DFT results

crystal, space group, case, functional, remark, result, measured
amorphous In-Ga-Zn-O (In:Ga:Zn = 1:3:6), -, "Zn atom (bonded to 4 O; 2.75 Å from the defect) at an O vacancy holding two H (charge +2; as one H on metal and a hydroxyl; the missing O was bonded to 1 Ga and 3 Zn; nearest metals Ga at 1.8 Å, Zn at 2.1 Å, Zn at 2.3 Å, Zn at 2.8 Å and Zn at 3.3 Å)", HSE06 on r²SCAN geometries, such values missed their lab check; a learned potential made the glass; the structure isn't a minimum in HSE06, C_Q(⁶⁷Zn) 19.8 MHz, -
gas-phase dissociative ionization e⁻ + SiH3Et → SiH3⁺ + C2H5 + 2 e⁻, -, -, ωB97M-V//ωB97X-D3(BJ), not checked against measurements, thermodynamic threshold energy at 0 K 11.60 eV, -
amorphous Si₃N₄ surface terminated with 4.3 NH₂ and 4.3 NH per nm², -, "etch step (*N)SiF3 + HF(g) + H2O(g) → *NH + H2O(g) + SiF4(g) (HF breaking the last Si-N back bond, with H2O as the proton's relay; once the site has reacted with 2 HF; the site also has a dative bond to *NH2), scission of the 1.72 Å bond at five-coordinate Si, initially bound to F (1.61, 1.61, 1.63 Å) and N (1.72, 2.15 Å), 1.16 nm² cell", r²SCAN+rVV10, "its edge-sharing tetrahedra may be unusually reactive; one patch of a glass that a learned potential made; one site of one small amorphous model; the surface is metastable, as it has a lower form", zero-point contribution to ΔE_rxn from separated reactants to separated products 0.06 eV, -
amorphous Ga-Zn oxide (Ga:Zn = 1:5), -, "Zn atom (bonded to 4 O; to 5 O without the defect; 3.90 Å from the defect) at an O vacancy holding two H (charge +2; as one H on metal and a hydroxyl; the missing O was bonded to 2 Ga and 1 Zn; nearest metals Ga at 1.4 Å, Zn at 1.9 Å, Ga at 2.3 Å, Zn at 3.6 Å and Zn at 3.6 Å)", DFT-r2SCAN, such values missed their lab check; a learned potential made the glass; includes a lasting rearrangement of the glass, C_Q(⁶⁷Zn) 25.0 MHz; asymmetry η_Q of the quadrupole coupling tensor 0.53, -
α-GeSe, -, Zr substitutional on Ge, DD-RSH-CAM, -, "nearest-neighbor Zr-Se distance (charge state +2) 2.75 angstrom; off-center distance of the Zr dopant, charge state +2 0.74 angstrom; nearest-neighbor Zr-Se distance (charge state +1) 2.69 angstrom; off-center distance of the Zr dopant, charge state +1 0.50 angstrom; nearest-neighbor Zr-Se distance (charge state 0) 2.68 angstrom; off-center distance of the Zr dopant, charge state 0 0.52 angstrom", -
gas-phase dissociation GaMe2(SH) → GaMe(SH) + CH3, -, -, PBE0-D3(BJ)//ωB97X-D3(BJ), not checked against measurements, "bond strength (BDE, 0 K) 3.09 eV", -
amorphous In-Zn-O with In:Zn = 5:1, -, "O atom (bonded to 4 In; 3.93 Å from the defect) at interstitial H (charge -1; as H on metal; nearest metals In at 1.9 Å, In at 2.0 Å, In at 2.7 Å, In at 2.9 Å and In at 3.4 Å)", LAK on r²SCAN geometries, such values missed their lab check; a learned potential made the glass; usually not the lowest form at this charge; includes a lasting rearrangement of the glass, C_Q (e²qQ/h) of ¹⁷O -3.20 MHz, -
gas-phase dissociative electron attachment e⁻ + SiMe(vinyl) → Si(vinyl)⁻ + CH3, -, -, CCSD(T)//ωB97X-D3(BJ), not checked against measurements, thermodynamic threshold energy at 0 K 2.04 eV, -
alpha-cristobalite SiO₂ (101) surface carrying 4.9 × 10¹⁴ NH₂/cm², -, "band of the symmetric C-H stretch of CH3 bonded to Si (3 modes per cell) at the reacting site after the step N-H* + SiMe3(NMe2) → N-SiMe3* + HNMe2, 1.6 nm² per periodic cell", rev-vdW-DF2, one of several forms of this termination; the product may have lower forms, mean bond length ⟨r⟩ of the stretching bonds 1.103 angstrom, -
monoclinic Ga1 In1 O4 Zn1, P2/m, "Cr substitutional on Ga, Ga and Zn ordered in rows, charge +2, spin 1/2, about Cs symmetry, nucleus: Zn with 4 O at 1.95 to 2.02 Å, 3.31 Å from the atom with the most spin, mean of 2 alike", DD-PBE0 on HSE06 geometries, -, ⁶⁷Zn electric quadrupole coupling e²qQ/h -7.89 MHz; spin density integrated over the atom's Voronoi cell 0.002 electrons, -
hexagonal B2 Co3 Zr1, P6/mmm, -, DFT-r2SCAN, the lattice has imaginary phonons at 295 K in one or more functionals, length of lattice vector a 4.828 angstrom; lattice parameter c 3.014 angstrom, "a = 4.863, c = 3.043 Å (diffraction)"
"hydroxylated monoclinic ZrO2(-111), with 4.5 bridging OH per nm²", -, "reaction O-H* + Ru(tmm)(CO)3 → O-Ru(CO)3(tmm·H)* (Ru(tmm)(CO)3 = tricarbonyl(trimethylenemethane)ruthenium) at a full inhibitor layer of 3-hexyne (bound by hexyne + H* → C6H11*; 3.0 per nm²), 1.33 nm² cell", ωB97M-V//r²SCAN+rVV10, not checked against measurements; a higher saddle may lie on the way, "transition-state level, with the zero of energy at the separated reactants 3.35 eV; energy barrier with respect to the adsorbed state 3.87 eV; transition-state destabilization by the inhibitor (positive if raised), inhibited minus uninhibited surface at their respective best sites 2.90 eV", -
"Ru(acac)3 adsorbed on hydroxylated monoclinic HfO2(-111), with 2.3 terminal OH and 2.3 bridging OH per nm²", -, 0.57 intact molecules per nm², rev-vdW-DF2//r²SCAN+rVV10, "not checked against measurements; partly dissociated, with a bond stretched by over 18%", adsorption energy (negative if bound) -1.68 eV, -
amorphous Ga-Zn oxide (Ga:Zn = 1:2), -, "Ga atom (bonded to 4 O; 3.57 Å from the defect) at an O vacancy (charge 0; the missing O was bonded to 1 Ga and 2 Zn; nearest metals Ga at 1.5 Å, Zn at 1.6 Å, Zn at 2.0 Å, Ga at 3.1 Å and Zn at 3.6 Å)", DFT-r2SCAN, not checked against measurements; a learned potential made the glass; with the core hole its sign may differ, "initial-state Ga 1s binding energy relative to the average for gallium in the defect-free film -0.19 eV; Ga 1s BE shift (initial state only, same atom, defective minus pristine) -0.09 eV", -
As₂Se₃ glass, -, "reaction As-As + H2O → As-OH + H-As of one molecule with one As-As bond, at one 2.57 Å bond picked for a low transition state and for a low product, with the attacked As bonded to 2 Se and 1 As, and the leaving As to 2 Se and 1 As at angles of 97° and 98° to the bond", PBE0-D3(BJ) on r²SCAN+rVV10 geometries, "barely checked against measurements; a learned potential made the glass; probably about 0.2 eV too low, to judge by coupled cluster on molecules; a higher saddle may lie on the way", E_TS (vs. free gas + empty glass) 1.04 eV; reaction barrier measured from the molecule's most stable state beside the bond 1.37 eV, -
bixbyite In2O3, Ia-3, "Ir on In's site, charge 0, on the In site with 6 O at 2.18 Å, atom: O with 1 Ir at 2.09 Å and 3 In at 2.16 to 2.22 Å, 2.1 Å from the defect", r²SCAN ΔSCF, such values missed their lab check, change in oxygen 1s binding energy from its perfect-crystal value 0.12 eV; initial-state contribution to the O 1s core-level shift relative to the perfect crystal 0.25 eV; screening contribution to the O 1s binding-energy shift with respect to the pristine crystal -0.13 eV, -
uncovered (0001) face of ruthenium, -, "Cl atom (in ClTi; bonded to Ti) of the adsorbed product of the step TiCl2* → TiCl* + Cl* (earlier: TiCl4 dissociates at its bond to Cl, then the fragment gives Cl to the face), surface coverage 0.99 nm⁻²", r²SCAN on r²SCAN+rVV10 geometries, "the product may have lower forms; a charge-transfer final state, so the main line may lie higher", "Q_Bader of Cl (final state, incl. core-hole charge) 0.01 e; Bader electrons gained by the adsorbate upon core-hole creation (overestimates the charge transfer) 0.78", -
bond scission of adsorbed CH₂CHCH₂ that gives CH₂CCH₂* and H* on iridium (111), -, -, rev-vdW-DF2, -, "breaking C-H bond distance at the TS 1.49 angstrom; magnitude of the imaginary vibrational wavenumber at the saddle point, slab kept rigid 773 cm^-1; net QTAIM charge on the adsorbate in the transition state -0.14 e; change in forward activation energy on including zero-point energy -0.14 eV", -
Al(CH₃)Cl₂ on Al-terminated Al₃Ta(110), -, -, detailed balance with unit sticking on optB88-vdW//rev-vdW-DF2, the same calculation in rev-vdW-DF2 missed its lab check on binding energies, log10(k_des/s⁻¹) at 200 °C -3.4; log10(k_des/s⁻¹) at 300 °C 0.1; log10(k_des/s⁻¹) at 400 °C 2.6, -
amorphous Al2O3 with 7.2 OH per nm², -, "reaction C6H5S* + H2 → PhSH + H* at a full inhibitor layer of benzenethiol (bound by PhSH + OH* → C6H5S* + H2O; 2.7 per nm²), 1.11 nm² cell", rev-vdW-DF2//r²SCAN+rVV10, r2SCAN+rVV10 missed its lab check on layers' densities and losses; a higher saddle may lie on the way; includes a surface proton's move; one patch of a glass that a learned potential made; other bonds change too; the reference surface relaxed to a lower form; the slab has a lower form, energy barrier with respect to the adsorbed state 1.36 eV, -
gaseous SeMeCl, -, name: chloro(methyl)selenium, PBE0-D3(BJ)//ωB97X-D3(BJ), not checked against measurements, vertical ionization potential 8.77 eV; adiabatic ionisation energy 8.67 eV; adiabatic electron affinity EA_ad 1.44 eV; VDE (anion) 2.85 eV, -
Cl/Cu(111) with 6.1 Cl atoms nm⁻² adsorbed on the originally clean surface, -, "removal of one surface atom as Cu(g), 0.66 nm² slab cell", r²SCAN+rVV10, not checked against measurements; an upper bound, "lowest-energy removal cost among the sites examined, any ligands taken off the surface 4.63 eV", -
hexagonal B4 W1, P6₃/mmc, -, optB88-vdW//rev-vdW-DF2, not checked against measurements, E_form -0.2 eV/atom, -
gas-phase dissociation Si(NH2)(OMe)2⁺ → Si(OMe)2⁺ + NH2, -, -, ωB97M-V//ωB97X-D3(BJ), not checked against measurements, dissociation energy (T = 0 K) 5.21 eV, -
amorphous In-Ga-Zn oxide (In:Ga:Zn = 1:2:1), -, "O atom (neighbours Ga at 1.89 Å (which has 4 O), Ga at 1.92 Å (3 O), Ga at 1.98 Å (5 O); 2.08 Å from the defect) at an O vacancy holding one H (charge -1; as H on metal; the missing O was bonded to 3 Ga; nearest metals Ga at 1.4 Å, Zn at 2.0 Å, Ga at 2.3 Å, Zn at 3.0 Å and Ga at 3.2 Å)", r²SCAN ΔSCF, "not checked against measurements; a learned potential made the glass; metals trap two of the electrons, and in HSE06 such forms are almost never as stable as charge +1; without the cell's charged background, about 0.2 eV higher per unit of positive charge", "O 1s chemical shift in binding energy, referenced to the average of all O sites in the defect-free film 0.31 eV", -
c-Si, -, "Sc at an interstitial site, global-minimum configuration found for each charge state", DFT-HSE06, -, "E(3+/2+) - E_VBM 0.11 eV; d(E_T − E_V)/dp, +3/+2 level -12 meV/GPa; pressure coefficient of the depth of the (+3/+2) charge transition level below the conduction band edge -6 meV/GPa", -
SiF(NH₂)₂⁻ formation by electron attachment to gas-phase SiF₂(NH₂)₂ with loss of a neutral fluorine atom, -, -, B2GP-PLYP-D3(BJ)//ωB97X-D3(BJ), not checked against measurements, thermodynamic threshold energy at 0 K 5.98 eV, -
the gas-phase dissociative ionization e⁻ + HfCl3(OSiMe3) → HfCl3 + OSiMe3⁺ (rearranged) + 2 e⁻, -, -, PBE0-D3(BJ)//ωB97X-D3(BJ), not checked against measurements, thermodynamic threshold energy at 0 K 12.07 eV, -
gas-phase reaction e + IrF₃ → IrF₂ + F⁺ + 2e, -, -, PBE0-D3(BJ)//ωB97X-D3(BJ), not checked against measurements, thermodynamic threshold energy at 0 K 20.51 eV, -
gas-phase dissociation Ni(OH)(Me-amd) → Ni(Me-amd) + OH, -, "Me-amd: N,N'-dimethylacetamidinato", ωB97M-V//ωB97X-D3(BJ), not checked against measurements, "bond strength (BDE, 0 K) 3.87 eV", -
bare TiN(100), -, "ordered monolayer of the phosphonic acid C12H11O3P (R-PO(OH)2 → RPO3H* + ½ H2, R = biphenyl-4-yl), 3.2 molecules per nm², 2 per cell", r²SCAN+rVV10 on rev-vdW-DF2 geometries, not checked against measurements, energy change per molecule on reaction of the gas with the uncoated surface (negative if energy is released) -3.93 eV; bare-substrate work function 2.79 eV, -
gaseous ZrF3Cl, -, name: chlorotrifluorozirconium, ωB97X-D3(BJ), -, ZPE 0.202 eV; ω_min (harmonic) 129 cm^-1; maximum harmonic vibrational wavenumber 686 cm^-1, -